DFT results

r²SCAN+rVV10 run on C4H6Cl2CuN2O2 (Pc, No. 7) finished: formation enthalpy = -0.50 eV per atom
r²SCAN+rVV10 run on Cs2RbAu3Sb2 (R-3m, No. 166) finished: formation enthalpy = -0.52 eV per atom
r²SCAN+rVV10 run on Cs3NaU2Te6 (C2/m, No. 12) finished: formation enthalpy = -1.22 eV per atom
r²SCAN+rVV10 run on AuCN (P6mm) finished: formation enthalpy = 0.38 eV per atom
r²SCAN+U run on CuMg14NiO16 (Pmmm, No. 47) finished: formation enthalpy = -2.78 eV per atom
r²SCAN run on PrNi (Cmcm) finished: formation enthalpy = -0.23 eV per atom; vs experimental value: formation enthalpy -56.19 kJ/mol (powder, high-temperature direct synthesis calorimetry)
r²SCAN run on Hf4RuRh3 (P4/mmm, No. 123) finished: formation enthalpy = -0.87 eV per atom
r²SCAN run on Ba5Zn2(BO3)4F2 (C2/c, No. 15) finished: formation enthalpy = -2.92 eV per atom
r²SCAN run on IrZnIn (Pmmm, No. 47) finished: formation enthalpy = -0.28 eV per atom
r²SCAN run on Sc2MoRh9 (P4/mmm, No. 123) finished: formation enthalpy = -0.52 eV per atom
r²SCAN run on SrPdZn2Ge (Imm2) finished: formation enthalpy = -0.50 eV per atom
r²SCAN run on Li3InRh2O6 (C2/m, No. 12) finished: formation enthalpy = -1.59 eV per atom
r²SCAN run on Pt2AuGa2 (P4/mbm, No. 127) finished: formation enthalpy = -0.50 eV per atom
r²SCAN run on V3FeRh2 (Cmmm, No. 65) finished: formation enthalpy = -0.22 eV per atom
r²SCAN run on Nb3Se3S (P63/m, No. 176) finished: formation enthalpy = -1.11 eV per atom
r²SCAN+rVV10 run on ZrGeSeS3 (Cmc21, No. 36) finished: formation enthalpy = -1.00 eV per atom
r²SCAN run on AgAu3Zn4 (R-3m, No. 166) finished: formation enthalpy = -0.19 eV per atom
r²SCAN+U run on Nd4Ni3O10 (P21/c, No. 14) finished: formation enthalpy = -2.67 eV per atom
r²SCAN+rVV10 run on CuCl2·2H2O (Pmna, No. 53) finished: formation enthalpy = -0.98 eV per atom; vs experimental value: formation enthalpy -821.3 kJ/mol for CuH4Cl2O2 (298 K, quoted from the National Bureau of Standards tables)
r²SCAN+U run on LiAgPuCl6 (P-31c, No. 163) finished: formation enthalpy = -1.74 eV per atom
r²SCAN run on MoNiRu2 (P4/mmm) finished: formation enthalpy = 0.00 eV per atom
r²SCAN+rVV10 run on Sr2PoBr2 (P-3m1, No. 164) finished: formation enthalpy = -2.13 eV per atom
r²SCAN run on SrAu5Ge2 (Immm) finished: formation enthalpy = -0.32 eV per atom
r²SCAN run on iron carbide (Fe3C) (P6322, No. 182) finished: formation enthalpy = 0.15 eV per atom; vs experimental value: Fe3C (Pnma): formation enthalpy 21 kJ/mol (298 K)
r²SCAN run on MgAg5Au5 (P-1, No. 2) finished: formation enthalpy = -0.09 eV per atom
r²SCAN run on Ba5Sr2Au (Cmc21, No. 36) finished: formation enthalpy = -0.17 eV per atom
r²SCAN run on Cr3C (Cmcm, No. 63) finished: formation enthalpy = 0.11 eV per atom
r²SCAN+rVV10 run on Ba2SnBi2 (Immm) finished: formation enthalpy = -0.87 eV per atom
r²SCAN+rVV10 run on Hg3InAsSCl4 (P63mc, No. 186) finished: formation enthalpy = -0.80 eV per atom
r²SCAN run on CoIr2 (C2/m, No. 12) finished: formation enthalpy = 0.03 eV per atom
r²SCAN run on Ti4InPN2 (P-6m2, No. 187) finished: formation enthalpy = -1.39 eV per atom
r²SCAN run on Y2HfAl9 (P4/mmm, No. 123) finished: formation enthalpy = -0.43 eV per atom